| Crystal | Symmetry | System | Functional | Average volume per atom [Å3/atom] | lab value |
|---|---|---|---|---|---|
| rock-salt CdS | Fm-3m | -1% biaxial strain in the (110) plane | LDA | 19.3 | unstrained CdS (F-43m): volume = 24.81 Å³/atom (diffraction) |